Simulation summary

[PBEsol] Cd2SSe [Pmm2, no. 25]: lowest optical phonon frequency at Γ (imaginary shown as negative) = 31.51 cm-1, lattice thermal conductivity at 300 K, averaged over x, y and z = 6.792 W/mK, isotopically pure lattice thermal conductivity κ_pure at 300 K, averaged over x, y and z = 6.948 W/mK
[PBEsol] MgSn2 [P-62m, no. 189], at the lattice parameters of MgIn2: ħω_p (directional average) = 8.043 eV, basal-plane Drude plasma energy ħω_p = 8.059 eV, intraband plasma frequency ωp (E ∥ c) = 8.012 eV, direction-averaged ρλ = 8.299 10⁻¹⁶ Ω m², in-plane ρλ product = 8.621 10⁻¹⁶ Ω m², ρλ product along [001] = 7.722 10⁻¹⁶ Ω m²
[SevenNet-0 (machine-learned potential)] Cr3Si [Fm-3m], +0.8% uniaxial strain along [001]: atomic volume = 11.3 Å3/atom [measured: unstrained Cr3Si (Pm-3n): volume 11.81 Å³/atom (diffraction)]
[MACE-MPA-0+D3(BJ) (machine-learned potential)] SiBr2Cl [C2/m], at 0.5 GPa (remark: without LO-TO splitting): top zone-centre optical mode = 598 cm-1
[LDA] NaRhF6 [R-3, no. 148], -2.4% isotropic strain within the (0001) plane: DOS near EF (about ±0.2 eV) = 0.846 states/eV per atom, spin polarisation near the Fermi level = -99.80 %, largest local spin magnetic moment μ_spin = 1.152 μB
[r2SCAN+rVV10] In4BiSb3S4 [P1, no. 1]: formation energy = -0.47 eV/atom
[HSE06+D3] TeSe2 [C2, no. 5], -3% uniaxial strain parallel to [010] (remark: doubtful: the cell may not be fully relaxed): computed direct band gap = 1.716 eV
[SevenNet-0 (machine-learned potential)] CsNaCrCl6 [P312, no. 149], at the lattice parameters of CsNaMoCl6 (remark: doubtful: it relaxed to a cell whose proportions differ from the given one's by over 8%; without LO-TO splitting): top zone-centre optical mode = 305 cm-1
[PET-OMat-S (machine-learned potential)] manganese gallium selenide [I-4, no. 82]: formation energy = -0.56 eV/atom
[HSE06] pseudocubic Si3P4 [P-43m], -1.5% biaxial strain in the (110) plane: computed direct band gap = 0.917 eV
[rVV10] SrPb3O4 [I4mm]: hole effective mass (harmonic mean over directions) = 1.594 m_e, highest Γ-point phonon frequency of the simulation cell = 435.5 cm-1
[HSE06] SrLaFe2O6 [Fm-3m]: Poisson's ratio (Hill) = 0.284, longitudinal sound speed in the polycrystalline material = 7.045 km s⁻¹, polycrystalline shear wave velocity = 3.872 km s⁻¹, Debye temperature from elastic constants = 567.1 K
[AM05] Al3SiCN3 [Pm, no. 6] (remark: doubtful: it includes the strain energy of another functional's geometry): formation energy = -1.17 eV/atom
[r2SCAN+rVV10] red lead [P2_1/c, no. 14]: average bond length from Pb to its 3 closest atoms = 2.192 angstrom
[MACE-MPA-0+D3(BJ) (machine-learned potential)] CdAlBiS [R3m]: compression modulus = 56 GPa
[PBEsol] Al2BiSbO8 [Immm]: computed band gap = 0.43 eV
[r2SCAN] Sr3V2O8 [R-3m], +1.5% biaxial strain in the (10-10) plane: atomic volume = 14.3 Å3/atom [measured: unstrained Sr3V2O8 (R-3m): volume 14.10 Å³/atom (diffraction)]
[rVV10] HfCu3 [Pm-3m, no. 221]: compression modulus = 126 GPa
[TPSSh] Rb4RuO4 [C2/m]: largest local spin magnetic moment μ_spin = 1.295 μB
[HSE06] W5Cu [Cmmm, no. 65]: atomic volume = 15.4 Å3/atom
[HSE06] KLaSn2O6 [Imm2, no. 44]: computed direct band gap = 3.558 eV
[HSE06] CaSn2Sb [P4/mmm, no. 123], biaxially strained by -4.5% in the (001) plane, cell otherwise fixed: DOS near EF (about ±0.2 eV) = 0.421 states/eV per atom, average in-plane stress (tensile positive) = -6.893 GPa
[r2SCANh] Ga5N2P2As [Imm2, no. 44]: computed direct band gap = 1.367 eV
[DD-RSH-CAM] Cd2GeSiN4 [I-4, no. 82]: computed direct band gap = 3.318 eV